First-principles data

Compound; Space group; Case; Functional; Remark; Result; measured
K3RbS2; Pn-3m; -; an optimally tuned hybrid (PBE-based); -; "tuned short-range exact-exchange admixture 40.6 %; spread of the Wannier function used for tuning 2.48 Å²"; -
Rh3Mg2Sr; P6/mmm; -; DFT (r2SCAN); -; volume per atom 19 Å³/atom; -
ZnMgGd2; Fm-3m; -; DFT-PBE; -; volume per atom 26 Å³/atom; -
GeO2; I-43m; -; DFT (r2SCAN); -; "theoretical density 2.89 g cm⁻³; energy relative to competing phases 96 meV atom⁻¹; cohesive energy 4.91 eV atom⁻¹"; "GeO2 (amorphous): density 3.64 g/cm³; GeO2 (tetragonal, P42/mnm): cohesive energy 4.9919 eV per atom (0 K)"
EuGa2; Imma; -; DFT (r2SCAN); -; "modulus of elasticity in shear 36 GPa; modulus of elasticity 90 GPa"; -
OsV6Nb; Pm-3; -; DFT (r2SCAN); -; formation energy from the elements -0.1 eV atom⁻¹; -
FeTa2S6; Cm; -; r²SCAN+rVV10; -; "theoretical density 6.13 g cm⁻³; energy relative to competing phases 42 meV atom⁻¹; cohesive energy 5.41 eV atom⁻¹"; -
MnGd2C2Br; Amm2; -; r²SCAN+rVV10; -; volume per atom 18 Å³/atom; -
HfTl2F6; P-3m1; -; r²SCAN0; -; "calculated lowest direct bandgap 7.28 eV; theoretical density 7.46 g cm⁻³; energy relative to competing phases 12 meV atom⁻¹"; -
PdNaBr4; P21/c; -; r²SCAN+rVV10; -; formation energy from the elements -0.8 eV atom⁻¹; -
TaN2; P21/c; -; DFT (r2SCAN); -; formation energy from the elements -0.8 eV atom⁻¹; -
KCuMoS4; I-4; -; DFT (r2SCAN); -; volume per atom 25 Å³/atom; -
MgBr2O6; P21/c; -; DFT (r2SCAN); -; "theoretical density 3.52 g cm⁻³; energy relative to competing phases 131 meV atom⁻¹; cohesive energy 2.92 eV atom⁻¹"; -
Mn2MgSr2P2O2; R-3m; -; DFT (r2SCAN); -; volume per atom 20 Å³/atom; -
α-PtO2; P-3m1; -; r²SCAN+D4; -; volume per atom 12 Å³/atom; -
Bi8S3; R-3m; -; r²SCAN+rVV10; -; total magnetic moment per atom 0.0 μ_B/atom; -
AgF2; Cmmm; -; DFT (r2SCAN); -; "theoretical density 5.29 g cm⁻³; energy relative to competing phases 65 meV atom⁻¹; cohesive energy 2.81 eV atom⁻¹"; AgF2 (Pbca): density 5.942 g/cm³ (293 K)
TaMgBiO6; P-421m; -; an optimally tuned hybrid with spin-orbit coupling; -; calculated band gap 2.2 eV; -
CsLi2Cl3; I4/mmm; -; DFT-PBE; -; "theoretical density 2.80 g cm⁻³; energy relative to competing phases 23 meV atom⁻¹; cohesive energy 3.27 eV atom⁻¹"; -
BiKCs2Br6; I4/m; gap: HSE06, wavelength: 805, thickness: 500; PBE with spin-orbit coupling, by independent particles and with the shift to HSE06's gap, at long wavelengths; -; "n(0) (IPA, with SOC) 1.93; zero-frequency IPA birefringence including spin–orbit interaction 0.010"; -
W3S14; C2; ISPIN = 1; r²SCAN+rVV10; -; calculated lowest direct bandgap 1.42 eV; -
KBaTaS4; I-4; -; DFT (r2SCAN); -; "theoretical density 3.72 g cm⁻³; energy relative to competing phases 121 meV atom⁻¹; cohesive energy 4.84 eV atom⁻¹"; -
BaSrPb; Pnma; -; hybrid DFT (HSE06); -; calculated lowest direct bandgap 0.45 eV; -
Gd2LuPt2; C2/m; -; DFT (r2SCAN); the magnetic order is undecided; total magnetic moment per atom 0.0 μ_B/atom; -
Li7W4N8; R-3m; -; DFT (r2SCAN); -; total magnetic moment per atom 0.0 μ_B/atom; -
YCl; R-3m; -; DFT-PBE; -; "largest atomic magnetic moment 0.25 Bohr magnetons; saturation magnetisation μ_0M_s 0.15 T; magnitude of the spin polarization at the Fermi level 78 %; energy gain of the FM state over the most stable alternative spin configuration 0.0 meV per magnetic atom"; -
SmRu2Si2; I4/mmm; -; DFT (r2SCAN); -; volume per atom 17 Å³/atom; -
CrK2HCl4; P4/mmm; -; r²SCAN+U; -; volume per atom 25 Å³/atom; -
HgSe; P42/m; -; r²SCAN+rVV10; -; volume per atom 30 Å³/atom; HgSe (F-43m): volume 28.15 Å³/atom (diffraction)
O3-TiNaO2; R-3m; u: 4.0, j: 0.52, bands: r2scan, kelvin: 600; r²SCAN+DMFT on the frontier bands at 600 K with U = 4 eV and J = 0.52 eV, paramagnetic; -; paramagnetic DMFT energy gap in a low-energy model of the frontier bands 0.0 eV; -
InBaI3; R3c; -; r²SCAN+rVV10; -; total magnetic moment per atom 0.0 μ_B/atom; -
monoclinic Na3Fe2P3O12; C2/c; -; DFT (r2SCAN); -; total magnetic moment per atom 0.0 μ_B/atom; -